| formula | space group | system | functional | volume per atom [Å³/atom] | lab value |
|---|---|---|---|---|---|
| ZrFeBe2 | R-3m | - | r2SCAN meta-GGA | 12.6 | - |
| Zn2Pt3O8 | R-3m | - | DFT (PBE) | 12.1 | - |
| InVI3 | R3c | - | r²SCAN+U+rVV10 | 35.1 | - |
| Na2RuTaO6 | P21/c | - | r2SCAN meta-GGA | 11.2 | - |
| ordered Cs0.75Na0.25Pb | Pmmn | - | r2SCAN meta-GGA | 48.9 | Cs0.75Na0.25Pb (Cmcm): volume = 43.46 Å³/atom (diffraction) |
| sulvanite Cu3VS4 | P-43m | - | DFT (PBE) | 20.0 | volume = 19.59 Å³/atom (diffraction) |
| YOsC2 | Cmcm | no spin | r2SCAN meta-GGA | 13.1 | - |
| RbCl3 | Pm-3n | - | r2SCAN meta-GGA | 25.1 | - |